Task: estimate the r2SCAN result for Hf₇Ti₂Hg₆ (#165).
Answer: cell volume per atom 21.5 Å^3/atom

Task: estimate the HSE06+D3 result for PtRuP8F24 (R3m).
Answer: magnetization M 0.00 μB per atom

Task: estimate the r2SCAN+rVV10 result for LiAlSiTe₄ (#82).
Answer: magnetization M 0.00 μB per atom

Q: What does r2SCAN give for La3Al5SiO14 (P3)?
A: The density ρ is 4.76 g/cm3, the energy relative to competing phases is 29 meV/atom and the energy of cohesion is 6.68 eV per atom.

Task: estimate the r2SCAN result for a (112̄0)-oriented surface of ordered Cd₀.₅Zn₀.₅O (#156).
Answer: ionization energy 5.71 eV

Q: What does r2SCAN+rVV10 give for GeNb₇S₁₆ (#2) (remark: the magnetic order is undecided)?
A: The magnetization M is 0.00 μB per atom.

Task: estimate the r2SCAN result for a (011̄2)-oriented surface of Ba₂NdSbO₆ (#148) (remark: 4f levels left out).
Answer: depth of the valence band maximum below the vacuum level in semilocal DFT 4.84 eV and EA (semi-local DFT) 0.04 eV

In the lab, Ni3V2O8 (Cmce) shows an ordered moment of 2.28 μB (single crystal, for Ni, 0.1 K, single-crystal neutron diffraction).
Q: What does HSE06 give for Ni3V2O8 (Cmce) (remark: the magnetic order is undecided)?
A: The largest local moment is 1.70 μ_B, the μ_0M_s is 0.17 T and the energy of the lowest non-ferromagnetic order relative to the ferromagnetic state is 0.0 meV per magnetic atom.

Q: What does r2SCAN give for Be₂Si₂SbAs₃ (#7)?
A: The magnetization M is 0.00 μB per atom.

Q: What does r2SCAN give for Ir2Mo4N3 (P63/mmc)?
A: The density ρ is 12.90 g/cm3, the energy of cohesion is 6.08 eV per atom and the total density of states (TDOS) at E_F is 0.586 per eV per atom.

Task: estimate the r2SCAN+rVV10 result for Bi₆Mo₂O₁₅ (#1).
Answer: cell volume per atom 15.2 Å^3/atom

Q: What does r2SCAN give for a (010)-oriented surface of ZrFeGe₂ (#55)?
A: The E_surf is 1.59 J/m².

Task: estimate the HSE06 result for AgBi₁₅O₈F₃₂ (#1).
Answer: calculated energy band gap 2.46 eV

Task: estimate the r2SCAN+U result for a (103)-oriented surface of Li₃MoO₄ (#121).
Answer: E_surf 0.70 J/m²

Q: What does r2SCAN give for CoZr₂SnTe₂ (#115)?
A: The magnetization M is 0.00 μB per atom.

Task: estimate the r2SCAN+rVV10 result for CsPd₂AlGe (#139).
Answer: shear modulus G 18 GPa and modulus of elasticity in tension 46 GPa

Q: What does TASK give for NaAg₃Th₂O₆ (#12)?
A: The calculated energy band gap is 3.82 eV.

Q: What does RPBE give for AgPo (#194) (slab: large)?
A: The ΔE_S (RPBE) is 0.49 eV.

Task: estimate the r2SCAN result for CuSc7Zr8N16 (I4/mmm).
Answer: shear modulus G 165 GPa and modulus of elasticity in tension 403 GPa

Q: What does r2SCAN give for a (0001)-oriented surface of Li₄AlO₂ (#166)?
A: The E_surf is 0.84 J/m².

Q: What does r2SCAN give for a (001)-oriented surface of BeGaB₃O₇ (#52)?
A: The ionization energy is 6.77 eV.

Q: What does the study of a defect (r2SCAN, against HSE06's band edges) give for substitutional N on the O site in SnTa₂O₆ (#62)?
A: The ΔE_f of the defect at midgap under optimal growth conditions for its formation is 1.60 eV.

Task: estimate the r2SCAN result for a (110)-oriented surface of Mg₂RhAgSb₂ (#122) (remark: on (110), nearest to Rh).
Answer: r²SCAN barrier height E_b for dissociative chemisorption of gaseous H₂ 0.11 eV and DFT-r2SCAN transition-state energy for bond cleavage in H₂ 0.11 eV

Task: estimate the HSE06 result for InAl₂As₃ (#9).
Answer: calculated energy band gap 2.05 eV